ordered Ga0.75Al0.25As0.25Sb0.75 (space group R3m, no. 160) | PBE0 | calculated E_g 1.45 eV
GeRb2S3 (space group C2/m, no. 12), (100) plane strained biaxially by -0.5% | PBE0@PBE | calculated E_g 4.04 eV
ordered PdNiGe0.5Si1.5 (space group Pm, no. 6), (001) plane strained biaxially by -1% | GGA-PBE | calculated E_g 0.00 eV
InSbSe2Te (space group R3m, no. 160), using the BiSbSe2Te cell parameters | HSE03 | calculated E_g 0.68 eV
NiPd (space group R-3m, no. 166) | AM05 | calculated E_g 0.00 eV
YGaN2 (space group P3m1) | r²SCAN | calculated E_g 1.26 eV
Ag2Cu2Al (space group R3m), +3.6% uniaxial strain along [0001], other dimensions held | rSCAN | calculated E_g 0.00 eV
Co6Ge6Zr (space group P6/mmm, no. 191), (0001) plane strained biaxially by +3% | r²SCAN | calculated E_g 0.00 eV
Co3FeTe8 (space group R-3, no. 148) | PBE+U | calculated E_g 0.00 eV
h-BN (space group P63/mmc), at 2 GPa | r²SCAN+rVV10 | calculated E_g 3.89 eV; vs expt.: BN (h-BN, P63/mmc) at ambient pressure: band gap 5.97 eV (approximate)
ordered Mo0.5W0.5Se2 (space group P-6m2, no. 187), at p = 1.5 GPa | LDA | calculated E_g 0.73 eV; vs expt.: Mo0.5W0.5Se2 (monolayer, P63/mmc): optical gap 1.65 eV (monolayer, 12 K, photoluminescence)
ordered Cd0.5Zn0.5GeO3 (space group R3, no. 146) | LDA | calculated E_g 1.54 eV